Calculated properties

In the lab, SrZrO3 (Pnma) shows a density of 5.48 g/cm³. At the HSE06 level, SrZrO3 (space group Cmcm) shows a theoretical least direct gap of 5.12 eV, a theoretical band gap with spin-orbit coupling of 5.11 eV, a density of 5.45 g/cm³ and an energy above competing phases of 7 meV/atom.

At the r²SCAN level, the (001) surface of scheelite-type SmVO4 (remark: on (001), next to O and Sm) shows a barrier to splitting adsorbed H2 in r2SCAN of 1.28 eV, a barrier to splitting gaseous H2 in r2SCAN of 1.136 eV and a transition-state energy for splitting H2 in r2SCAN of 1.14 eV.

According to HSE06, Li2ZnSe2 (space group P3m1) has a theoretical least direct gap of 2.49 eV.

At the band alignment (HSE06, as a correction to r2SCAN+rVV10) level, the (100) surface of K2CdO2 (space group Pbcn) shows a margin for making hydrogen at pH 7 by HSE06 of 3.08 eV, a margin for making oxygen at pH 7 by HSE06 of -1.52 eV and a limiting margin for splitting neutral water by HSE06 at the most stable face of -1.52 eV.

In the lab, BaMgSi (anti-PbFCl type, P4/nmm) shows a density of 3.81 g/cm³ (directly measured density). According to r2SCAN+rVV10, BaMgSi (space group Pnma) has a density of 3.83 g/cm³, an energy above competing phases of 50 meV/atom and a cohesive energy of 3.39 eV/atom.

At the HSE06 level, InO (space group I4/mmm) shows a theoretical least direct gap of 1.64 eV and a theoretical band gap with spin-orbit coupling of 1.64 eV.

Measurements on CuScO2 (R-3m) find an optical gap of 3.88 eV (3-layer polytype, powder, UV-vis absorption spectra). At the HSE06 level, delafossite CuScO2 (space group R-3m) shows a theoretical least direct gap of 3.64 eV.

According to r2SCAN+U, murdochite-type Ni6MnO8 has a density of 6.14 g/cm³ and an energy above competing phases of 1 meV/atom.

At the r²SCAN level, the (102) surface of SrCaO2 (space group Pnma) shows an ionization energy of 3.6 eV.

In the lab, Zr5AlSn3 (P63/mcm) shows a volume of 21.16 Å³/atom (diffraction). According to r²SCAN, Zr5AlSn3 (space group P63/mcm) has a volume of 22 Å³/atom.

According to r²SCAN, the (301) surface of SrAcRh (space group Pnma) has a work function of 2.6 eV.

At the r²SCAN level, NeRh34S30 (space group Pm-3m) (no spin) shows a formation energy of -0.5 eV/atom.

At the r²SCAN level, ZrTiN2 (space group R-3m) shows an elongation of the equilibrium shape of 1, a flatness of the equilibrium shape of 1.005, a share of the equilibrium shape on its main form of face of 100 %, a mean surface energy of the equilibrium shape of 1.50 J/m², a formation energy of a 5 nm particle of -1.738 eV per atom and a sphericity of the equilibrium shape of 0.81.

According to r²SCAN, the (310) surface of A15 Zr3Au (space group Pm-3n) has a work function of 3.6 eV.

At the r2SCAN+rVV10 level, NaInO2 (space group R-3m) shows a shear modulus of 66 GPa and a Young's modulus of 165 GPa.

According to r²SCAN, Be2Pb2AsP3 (space group C2) has a net magnetic moment of 0.0 μB/atom.